DFT results

Formula; Space group; Case; Functional; Remark; Result; measured
MoNW; No. 109; +2% [110] uniaxial strain; PBE; -; "D(E) averaged from about 0.2 eV below to about 0.2 eV above E_F 0.603 states/eV per atom; ΔE vs. the undeformed cell 5.710 meV per atom; uniaxial stress σ (positive in tension) 7.595 GPa"; -
Co3NiGeSi3; Pm; -; LDA (VWN); -; D(E) averaged from about 0.2 eV below to about 0.2 eV above E_F 0.412 states/eV per atom; -
Si2GeSn; P3m1; +0.8% uniaxial strain along [11-20]; PBEsol; -; "D(E) averaged from about 0.2 eV below to about 0.2 eV above E_F 0.065 states/eV per atom; ΔE vs. the undeformed cell 0.439 meV per atom; uniaxial stress σ (positive in tension) 0.841 GPa"; -
BGa3Sb4; No. 156; -; LDA; doubtful; D(E) averaged from about 0.2 eV below to about 0.2 eV above E_F 0.058 states/eV per atom; -
fcc nickel; -; -; PBE; -; "D(E) averaged from about 0.2 eV below to about 0.2 eV above E_F 1.595 states/eV per atom; Fermi-surface average of v_F 2.953 10⁵ m/s; spin polarization around the Fermi energy -79.00 %; maximum spin magnetic moment on a single atom 0.681 μB"; ordered moment = 0.6 μB (for Ni, reduced to saturation at 0 K)
hexagonal silver nickelate; No. 194; constrained to the AuNiO2 lattice; RPBE; -; "D(E) averaged from about 0.2 eV below to about 0.2 eV above E_F 0.470 states/eV per atom; spin polarization around the Fermi energy 85.78 %; maximum spin magnetic moment on a single atom 0.792 μB"; unstrained AgNiO2 (2H hexagonal, charge-ordered sqrt3 x sqrt3 cell, P6322): ordered moment = 1.522 μB (for Ni, 4 K, neutron powder diffraction)
nickel(II) telluride; No. 194; constrained to the CrTe lattice; PW91; -; "D(E) averaged from about 0.2 eV below to about 0.2 eV above E_F 0.713 states/eV per atom; maximum spin magnetic moment on a single atom 0.000 μB"; -
antifluorite Mg2Sn; Fm-3m; -; PBEsol; -; "D(E) averaged from about 0.2 eV below to about 0.2 eV above E_F 0.083 states/eV per atom; Voigt–Reuss–Hill shear modulus 28.30 GPa; modulus of elasticity (Hill average) 69.88 GPa; C11 76.29 GPa; C12 27.69 GPa; C44 31.34 GPa"; shear modulus = 34.2 GPa (Voigt average from measured stiffnesses), C11 = 82 GPa, C12 = 20.8 GPa, C44 = 36.6 GPa (300 K)
Ag2BiAsO6; R3; on the lattice of Ag2BiSbO6; PBE+D3; doubtful; D(E) averaged from about 0.2 eV below to about 0.2 eV above E_F 0.225 states/eV per atom; -
As3Sn4; No. 166; -; MS2; doubtful; D(E) averaged from about 0.2 eV below to about 0.2 eV above E_F 0.321 states/eV per atom; -
NbS2Se2W; -; 2D form, under an in-plane biaxial strain of -1.5%; PBEsol; -; "D(E) averaged from about 0.2 eV below to about 0.2 eV above E_F 0.594 states/eV per atom; ΔE vs. the undeformed cell 7.183 meV per atom; average in-plane stress σ_2D (+ tensile, − compressive) -2.346 N/m"; -
Mo2ReS5Se; -; 2D form, under an in-plane biaxial strain of +1.6%; r2SCAN; doubtful; D(E) averaged from about 0.2 eV below to about 0.2 eV above E_F 0.252 states/eV per atom; -